First-principles data

DD-RSH-CAM with spin-orbit coupling predicts that hexagonal GaRhO$_3$ in No. 194 has a calculated E$_g$ of 4.1 eV. HSE predicts that tetragonal LiAgMgGeTe$_4$ in No. 82 has a calculated E$_g$ of 1.6 eV. HSE gives monoclinic Ca$_3$Al$_2$As$_4$ in No. 15 a calculated E$_g$ of 1.7 eV. r²SCAN gives tetragonal HfTaW$_3$C$_2$ in No. 107 a calculated E$_g$ of 0.0 eV. r²SCAN predicts that trigonal Ba$_3$Pd$_2$ in No. 164 has a calculated E$_g$ of 0.0 eV. HSE gives rhombohedral Ho$_6$WO$_{12}$ in No. 148 (remark: 4f levels left out) a calculated E$_g$ of 4.5 eV. HSE predicts that tetragonal CuBS$_2$ in No. 115 has a calculated E$_g$ of 1.7 eV. In the lab, CuBS2 (I-42d) shows a band gap of 3.61 eV (powder, UV-Vis diffuse reflectance). HSE gives Cu2HgO2 in P41212 a calculated E$_g$ of 1.4 eV. G0W0 with spin-orbit coupling predicts that orthorhombic NH$_4$LiZnBr$_4$ in No. 33 has a calculated E$_g$ of 6.7 eV. HSE gives monoclinic BaSbAs in No. 11 a calculated E$_g$ of 0.0 eV. r2SCANh predicts that cubic W$_4$Re$_3$Ir in No. 229 has a calculated E$_g$ of 0.0 eV. r²SCAN predicts that hexagonal MoRe$_4$N$_3$ in No. 187 has a calculated E$_g$ of 0.0 eV. HSE predicts that monoclinic Ag$_2$PdPtS$_4$ in No. 12 has a calculated E$_g$ of 1.2 eV. GW (G0W0@r2SCAN) gives triclinic (NO)(PF$_6$) in No. 1 (start: r²SCAN) a calculated E$_g$ of 7.7 eV. r²SCAN gives monoclinic SrCaScInTe$_4$ in No. 10 a calculated E$_g$ of 0.7 eV. HSE gives double perovskite Sr$_2$ScSbO$_6$ in No. 14 a calculated E$_g$ of 5.7 eV.